Calculated properties

crystal, space group, system, functional, remark, result, observed
Cs2Tl3Br5, "C2/m, #12", -, HSE06, -, computed largest eigenvalue gap in the neighborhood of the Fermi level 3.709 eV; computed energy gap between occupied and unoccupied states 3.709 eV, -
In3AlO6, P-6m2, -, HSE06, -, computed largest eigenvalue gap in the neighborhood of the Fermi level 2.755 eV; computed energy gap between occupied and unoccupied states 2.755 eV, -
SnSi6C7, "R3, #146", -, HSE06, -, computed largest eigenvalue gap in the neighborhood of the Fermi level 2.379 eV; computed energy gap between occupied and unoccupied states 2.379 eV, -
H3Sn2PCO3Cl2, "P-1, #2", "N incorporated on the C sublattice, 1 of 4 replaced", HSE06, -, computed largest eigenvalue gap in the neighborhood of the Fermi level 2.881 eV; computed energy gap between occupied and unoccupied states 0.000 eV, -
NaMn3O6, "C2/m, #12", "P incorporated on the O sublattice (site 1 of 2), 1 of 18 replaced", r²SCAN+rVV10, -, computed largest eigenvalue gap in the neighborhood of the Fermi level 1.270 eV; computed energy gap between occupied and unoccupied states 0.000 eV, -
Rb4HCl3, "Cmmm, #65", "S incorporated on the Cl sublattice (site 1 of 2), 1 of 12 replaced", HSE06, -, computed largest eigenvalue gap in the neighborhood of the Fermi level 3.425 eV; computed energy gap between occupied and unoccupied states 1.188 eV; total spin moment ms of the cell 1 μB; highest spin moment of any atom 0.502 μB, -
CaMn2SnO6, "R3, #146", "Mg incorporated on the Mn sublattice (site 2 of 2), 1 of 8 replaced", PBEsol, doubtful, computed largest eigenvalue gap in the neighborhood of the Fermi level 0.581 eV, -
FeIn2S4, "I-42m, #121", -, PBE0-1/3, doubtful, computed largest eigenvalue gap in the neighborhood of the Fermi level 3.402 eV; computed energy gap between occupied and unoccupied states 3.402 eV, "FeIn2S4 (alloy, Fd-3m): band gap 1.38 eV (300 K, optical transmission)"